HSE06@PBE predicts that ZnSe (P63mc) (with the lattice vectors of ZnS) has a calculated E_g^dir of 2.936 eV. Measurements on unstrained ZnSe (sphalerite, F-43m) find a band gap of 2.58 eV (at Γ).
optB88-vdW predicts that ordered W0.5Mo0.5SSe (P-6m2) has a calculated E_g^dir of 1.053 eV. Measurements on W0.5Mo0.5SSe (alloy, P63/mmc) find an optical gap of 1.74 eV (nanostructure, UV-Vis absorbance).
HSE06@PBE predicts that CaMgAsI (Pmm2) (+2% biaxial strain in the (001) plane) has a calculated E_g^dir of 2.083 eV.
GW (G₀W₀@PBE) gives ordered Ge0.5Si0.5O2 (Cmmm) (+2% uniaxial strain parallel to [100]) a calculated E_g^dir of 5.395 eV.
GW (G₀W₀@PBE) predicts that GaP (R-3m) (P = 4 GPa) has a calculated E_g^dir of 1.890 eV. When GaP (zincblende, F-43m) at ambient pressure is measured, the smallest direct gap is 2.78 eV (300 K, at zone centre).
GW (G₀W₀@PBE) predicts that cubic KBH4 (F-43m) (+2% uniaxial strain parallel to [110]) has a calculated E_g^dir of 9.544 eV.
HSE06@PBE gives GaN (P63/mmc) (P = 10 GPa) a calculated E_g^dir of 3.076 eV. In the lab, GaN (P63mc) at ambient pressure shows a band gap of 3.4 eV (bulk).
HSE predicts that GaInBN3 (Amm2) has a calculated E_g^dir of 1.541 eV.
PBE+D3(BJ) predicts that ordered Hf0.5Zr0.5Cl4 (P2) (P = 8 GPa) has a calculated E_g^dir of 2.989 eV.
HSE03 gives Ge2N2O (Cmc21) (+1% biaxial strain in the (001) plane) a calculated E_g^dir of 3.696 eV.
MS2 gives ordered GaP0.375As0.625 (P2) (-1.5% uniaxial strain parallel to [100]) a calculated E_g^dir of 1.384 eV.
GW (G₀W₀@PBE) gives ordered Mg0.5Zn0.5S (P-4m2) a calculated E_g^dir of 4.019 eV.
HSE predicts that NaYAsBr (R3m) (biaxial ε_∥ = -1%, (0001) plane) has a calculated E_g^dir of 2.804 eV.
GGA-PBE predicts that In3Ga2BN6 (P3m1) (P = 5 GPa) has a calculated E_g^dir of 0.237 eV.
GW (G₀W₀@LDA) gives alpha-CsCl (P = 1 GPa) a calculated E_g^dir of 7.871 eV. Experiment gives CsCl (Pm-3m) at ambient pressure a band gap of 8.3 eV.
GLLB-SC predicts that AlBNP (P-6m2) (P = 1 GPa) has a calculated E_g^dir of 1.378 eV.